First-principles data

PBE run on iron monoboride [Pnma], ferromagnetic configuration finished: net moment = 0.6 μB per atom [experimental value: FeB (beta-FeB type, Pnma): saturation moment per atom 0.55 μB (4 K, magnetometry)]